As measured, ZnIn2Se4 (defect chalcopyrite, I-4) has a density of 5.44 g/cm³. At the r2SCAN level, cubic zinc indium selenide (ZnIn2Se4) [Fd-3m, cubic] shows a ρ_calc of 5.819 g/cm3, a mean nearest-neighbour (NN) spacing of 2.570 Å, a unit-cell edge length a of 11.17 Å and a mean bond length between the Zn site and its 4 nearest neighbours of 2.499 Å.
At the r2SCAN level, monoclinic CdSnZn2Te4 [C2/m, monoclinic] shows a N(E) within ~0.2 eV of E_F of 0.143 states/eV per atom.
According to r2SCAN, TbAgTe2 [P-421m] (remark: doubtful: it includes the strain energy of another functional's geometry) has a formation energy from the elements of -1.06 eV per atom.
Experimentally, SrO2 (I4/mmm) has a volume of 13.76 Å³/atom (diffraction). At the r2SCAN level, monoclinic strontium peroxide (SrO2) [C2/c, monoclinic] shows a cell volume per atom of 15.1 Å3/atom.
At the RS-DDH level, monoclinic ordered Si1.5Ge0.5C3 [Cm, monoclinic] (under biaxial strain of +0.75% in the (100) plane) shows a calculated E_g^dir of 1.748 eV.
At the r2SCAN level, CsLaIn2I6 [R3] shows a directionally averaged hole effective mass (harmonic mean) of 0.677 m_0.
According to PBEsol, orthorhombic ordered Ge0.25Sn0.625Si0.125 [Cmm2, orthorhombic] (under biaxial strain of +3% in the (001) plane) has a N(E) within ~0.2 eV of E_F of 0.139 states/eV per atom, an energy difference ΔE with respect to the unstrained lattice of 12.61 meV per atom and an average in-plane normal stress (+ tensile, − compressive) of 2.034 GPa.
According to HSE06+BSE, rhombohedral MgBi2HfO6 [R3, rhombohedral] has an index of refraction n at a wavelength of 589 nm accounting for electron-hole attraction of 2.484.